Calculations on MgB₂GeO₆ [R3̄, no. 148] with B1WC yield a computed Eg (direct) of 6.451 eV.
With DFT-LDA, we obtain for ZnBeSe₂ [P4̄m2, no. 115] a computed bandgap of 2.27 eV.
With r²SCAN+rVV10, we obtain for SnCu₃ [I4/mmm, no. 139] an electronic DOS in a window of about ±0.2 eV centered on the Fermi energy of 0.220 states/eV per atom and a ⟨vF⟩ of 10.36 10⁵ m/s.
With DD-PBE0, we obtain for KB₃S₅ [P1, no. 1] a computed bandgap of 4.40 eV.
Calculations on Zn₂Cu₃Sr [P6/mmm, no. 191] with DFT (PBEsol) (remark: without LO-TO splitting) yield a maximum zone-center phonon frequency (no LO-TO splitting) of 232 cm-1.
With HSE06+BSE, we obtain for ClF [P2₁/c, no. 14] (under 4.5 GPa) a binding energy of the lowest Q = 0 exciton of 1.970 eV.
With HSE06 hybrid DFT, we obtain for LaTi2AlC [P4/mmm] an electronic DOS in a window of about ±0.4 eV centered on the Fermi energy of 0.687 states/eV per atom and a highest Gamma-point phonon wavenumber of the calculated cell of 578.9 cm-1.
With HSE06 hybrid DFT, we obtain for CdO [R3m, no. 160] (+1% strain applied along the [0001] axis) a computed bandgap of 1.06 eV. Experimentally, unstrained CdO (Fm-3m) has an optical gap of 2.5 eV.
Calculations on BaCa2S3 [P-3m1] with r2SCAN meta-GGA yield a harmonic average of the effective mass of holes over crystal directions of 0.589 mₑ.
With r2SCAN meta-GGA, we obtain for ScPt2Cd [I-4m2] an electron-phonon resistivity at 300 K of 10.1 μΩ cm.
Calculations on Si [Pbam, no. 55] with TPSSh yield a computed bandgap of 1.50 eV. In experiments on Si (diamond-type), the band gap is 1.1 eV (indirect).
Calculations on Al₂GaN₃ [I4̄m2, no. 119] (under 6 GPa) with r2SCAN meta-GGA yield a computed Eg (direct) of 4.010 eV. In the lab, Al2GaN3 (alloy, P63mc) shows a band gap of 4.87 eV (film, optical transmittance and reflectance).